Benchmark for AgHg2O2(NO3) (Pnma)

Volume: calculated: r²SCAN+rVV10 14.01 Å³/atom; r²SCAN+D4 14.28 Å³/atom | lab: 14.63 Å³/atom (diffraction)